Calculated properties

formula; symmetry; case; expt.; theory; result
Ag3GeS4; I-42m; -; -; r2SCAN+rVV10; net magnetization 0.00 μB per atom
Hf3Ir4Al8; Fm-3m; -; -; r²SCAN; ΔE for the lowest-energy site swap of two unlike atoms 1.83 eV
Ga2Al2SiO8; C2/m; -; -; HSE; computed energy gap 5.36 eV
ZnBeSi2N4; I-4; -; -; derived from r2SCAN, and from the RPA on the lowest face (on RPBE's orbitals, with r2SCAN's relaxation); RPA-based ideal brittle fracture toughness KG 1.366 MPa √m
hexagonal antiperovskite Ba3BiN; -; -; -; r²SCAN; computed energy gap 1.13 eV
2H-LaBr2; -; -; -; r2SCAN+rVV10; energy of exfoliation 12.6 meV/Å²
AgGa3As2Te2; P-4m2; -; -; r2SCAN+rVV10; net magnetization 0.00 μB per atom
Pb3Nb4O13; R3m; -; -; HSE; computed direct band gap 3.94 eV
LiInSnO4; P4122; -; -; HSE; "computed direct band gap 3.40 eV; computed band gap in the presence of spin-orbit coupling 3.25 eV"
MgCdZn2Te4; I-4; -; -; r2SCAN+rVV10; K0 46 GPa
TiNb2C2; R-3m; (01-15) facet, slab: large; -; r²SCAN; Ead of O using r²SCAN -3.234 eV
CuZn3InS5; P1; -; -; r²SCAN; computed energy gap 1.27 eV
MgZr3Zn4; I4/mmm; (001) facet; -; r²SCAN; adsorption energy of the undissociated H2O molecule with the r²SCAN meta-GGA -0.84 eV
Pr3Th5As8; R-3m; -; -; r2SCAN+rVV10; E_f -1.69 eV/atom
LaCo10Ga3; Fmm2; -; -; r²SCAN; "density 8.38 g/cm³; energy relative to the most stable decomposition products 74 meV/atom; energy of cohesion 4.39 eV/atom; total DOS at the Fermi energy 0.76 per eV per atom"
Y3InTe2; Immm; (103) facet; -; r2SCAN+rVV10; workfunction 3.55 eV
ZnAlSbTe; R3m; -; -; HSE06 with spin-orbit coupling; computed energy gap 1.81 eV
ZrTa3N6; Pmc21; (010) facet; -; r²SCAN; surface energy per unit area 1.70 J/m^2
Fe5Si; P-3m1; -; -; r²SCAN; "density 7.42 g/cm³; energy relative to the most stable decomposition products 1 meV/atom; energy of cohesion 4.82 eV/atom; total DOS at the Fermi energy 0.64 per eV per atom"
Bi3InSe6; Pm; -; -; r2SCAN+rVV10; "density 7.17 g/cm³; energy relative to the most stable decomposition products 8 meV/atom; energy of cohesion 3.14 eV/atom"
RaF2; Fm-3m; -; volume 21.65 Å³/atom (diffraction); HSE; V/N 21.9 A^3/atom
Cd2SnGeAs4; I-4; -; -; HSE; computed direct band gap 0.41 eV
Ce3Rh4; R-3; (3-2-12) facet; -; r²SCAN; workfunction 3.20 eV
Mg13Pt2; P-1; -; -; r²SCAN; E_f -0.29 eV/atom